Computed values

According to r2SCAN+rVV10, monoclinic Cs2Cd2Te2Se (C2/m, monoclinic) has a volume of 38.2 Å³/atom.
At the r2SCAN+rVV10 level, monoclinic YIn2AlS6 (C2/c, monoclinic) shows a volume of 24.4 Å³/atom.
According to r2SCAN+rVV10, CuSbTe (Pnma) has a volume of 27.9 Å³/atom.
At the r2SCAN+rVV10 level, monoclinic Tl3La2CeSe6 (C2/m, monoclinic) shows a volume of 31.5 Å³/atom.
At the r2SCAN+U level, tetragonal Mg30NiMnO32 (P4/mmm, tetragonal) shows a volume of 9.3 Å³/atom.
According to r²SCAN, tetragonal ScZr2Pd3 (P4/mmm, tetragonal) has a volume of 18.3 Å³/atom.
At the r²SCAN level, CrFeNi6 (P4/mmm) shows a volume of 11.0 Å³/atom.
At the r2SCAN+rVV10 level, RbCuGa2Cl8 (P-3) shows a volume of 24.7 Å³/atom.
At the r2SCAN+rVV10 level, orthorhombic BaCuInSe3 (Cmcm, orthorhombic) shows a volume of 24.5 Å³/atom.
At the r2SCAN+rVV10 level, monoclinic C8H7ClO3 (P2_1, monoclinic) shows a volume of 10.2 Å³/atom.
According to r²SCAN, rhombohedral Pd6Bi (R-3m, rhombohedral) has a volume of 16.2 Å³/atom.
According to r2SCAN+U, tetragonal KRa2Cr2F11 (I4/mmm, tetragonal) has a volume of 17.4 Å³/atom.
According to r²SCAN, triclinic Y3RhAu (P-1, triclinic) has a volume of 25.2 Å³/atom.
At the r²SCAN level, Zr3PdPtAuZn3 (P-6) shows a volume of 17.6 Å³/atom.
At the r²SCAN level, hexagonal Y3IrAg2In3 (P-62m, hexagonal) shows a volume of 22.6 Å³/atom.
At the r²SCAN level, tetragonal Rb2KReO4 (I-4, tetragonal) shows a volume of 20.1 Å³/atom.
According to r²SCAN, Rb2ScNp3O12 (R-3m) has a volume of 17.8 Å³/atom.
At the r²SCAN level, cubic PuNH (F-43m, cubic) shows a volume of 12.6 Å³/atom.
At the r²SCAN level, rhombohedral YPt4Ga2Al (R-3m, rhombohedral) shows a volume of 16.9 Å³/atom.
At the r2SCAN+rVV10 level, C7H6ClNO2 (P-1) shows a volume of 10.0 Å³/atom. In experiments on C7H6ClNO2 (P-1), the volume is 10.99 Å³/atom (293 K, diffraction).
According to r²SCAN, cubic Ti2MnIr (Fm-3m, cubic) has a volume of 13.9 Å³/atom.
At the r²SCAN level, orthorhombic BaMgAgGa2 (Imm2, orthorhombic) shows a volume of 24.1 Å³/atom.
According to r²SCAN, rhombohedral Ba4Ag2In (R-3m, rhombohedral) has a volume of 40.5 Å³/atom.
According to r²SCAN, tetragonal Y2TaPt4Si3 (P-4m2, tetragonal) has a volume of 17.9 Å³/atom.